Simulation summary

Task: estimate the vdW-DF2 result for ScSI in Pmmn.
Answer: formation energy -1.76 eV/atom

Q: What does DD-r²SCANH with spin-orbit coupling give for NbCuCs₂Se₄ in Fddd (based on the r²SCAN-rVV10 crystal structure)?
A: The calculated E_gap is 3.18 eV.

Task: estimate the HSE06 result for α-copper indium diselenide.
Answer: a 5.827 angstrom and cell length c 11.725 angstrom
As measured, it has a = 5.8, c = 11.5 Å (chalcopyrite).

Q: What does r²SCANh give for rock-salt sodium chloride in Fm-3m?
A: The formation energy is -2.11 eV/atom.
Experiment gives it a formation enthalpy of -2.131 eV/atom (298 K, Kubaschewski thermochemical tables).

Task: estimate the RPBE result for perovskite neodymium scandate.
Answer: formation energy -3.27 eV/atom

Q: What does HSE06 with spin-orbit coupling give for Bi₇O₅F₁₁ in C2 (at the r2SCAN geometry)?
A: The calculated E_gap is 4.70 eV.
In experiments on Bi7O5F11 (C2), the band gap is 4.05 eV (UV-vis diffuse reflectance).

Task: estimate the r²SCANh result for V₄Ba₂Te₃O₁₈ in C2/c.
Answer: volume 15.2 Å³/atom
Experimentally, it has a volume of 15.09 Å³/atom (293 K, diffraction).

Q: What does revPBE+D3 give for InTi₂C in P6₃/mmc (remark: without LO-TO splitting)?
A: The maximum zone-center phonon frequency (no LO-TO splitting) is 662 cm^-1.